First-principles data

rhombohedral Al₂Ca₃Ni₇ [#166]
functional: r²SCAN
colour CIELAB (L*): 81
colour CIELAB (a*): 0.00
colour CIELAB (b*): 10
colour CIELAB (C*): 10

tetragonal GaMgPd₄Sc₂ [#123]
functional: r²SCAN
states at the Fermi level per eV per atom of its element (Sc 3d): 0.73
states at the Fermi level per eV per atom of its element (Pd 4d): 0.21
states at the Fermi level per eV per atom of its element (Ga 4s): 0.066
states at the Fermi level per eV per atom of its element (Ga 4p): 0.55

CaNi4Al8 [I4/mmm]
functional: r²SCAN
absorption of a small sphere in water (400 to 700 nm): 12 μm²/μm³
absorption of a small sphere in water (700 to 1350 nm): 5.7 μm²/μm³

trigonal AsNi₂Se₃ [#164]
functional: r2SCAN+rVV10
states at the Fermi level per eV per atom of its element (Ni 3d): 0.43
states at the Fermi level per eV per atom of its element (As 4s): 0.031
states at the Fermi level per eV per atom of its element (As 4p): 0.74
states at the Fermi level per eV per atom of its element (Se 4p): 0.38

rhombohedral C₂CrV [#166]
functional: r²SCAN
states at the Fermi level: 0.31 per eV per atom

SrYNpO6 [P-31c]
functional: r²SCAN
hole mass (in the ab plane): 8.3 m_e
hole mass (along c): 2.9 m_e

rhombohedral ScTeZn [#166]
functional: HSE
calculated band gap: 0.0 eV

monoclinic CaGeRh [#14]
functional: r²SCAN
volume: 20 Å³/atom

orthorhombic CoNbRh [#63]
functional: r²SCAN
resistivity times mean free path along worst axis: 19.4 ×10⁻¹⁶ Ω m²

rhombohedral Ag₂Y₂Zn₁₅ [#166]
functional: r²SCAN
interband ε2 (0.5 eV): 128
interband ε2 (0.75 eV): 61
interband ε2 (1 eV): 42
interband ε2 (1.25 eV): 31
interband ε2 (1.5 eV): 24
interband ε2 (2 eV): 19

rhombohedral Ni₄ScTi₃ [#166]
functional: r²SCAN
mean interband ε2 from 800 to 2500 nm: 43

Y4PtAl3 [Pmm2]
functional: r²SCAN
energy of formation: -0.7 eV/atom

tetragonal CrRh₄Zn₃ [#123]
functional: r²SCAN
energy of formation: -0.4 eV/atom

orthorhombic U₃O₈ (triuranium octoxide) [#40]
functional: HSE
calculated band gap: 2.9 eV
experiment: U3O8 (Amm2): band gap = 1.89 eV (film, UV-vis spectroscopy)

hexagonal Co₆ScSi₆ [#191]
functional: r²SCAN
reflectance (450 nm): 43 %
reflectance (550 nm): 34 %
reflectance (633 nm): 42 %
reflectance (650 nm): 47 %

LiNbO3-type lithium tantalate
functional: r²SCAN
electron density of states mass: 4.3 m_e
effective density of conduction states at 300 K: 2.3e+20 per cm³
distance to the next conduction band: 0.00 eV
hole mass: 3.1 m_e
hole density of states mass: 7.3 m_e
effective density of valence states at 300 K: 5e+20 per cm³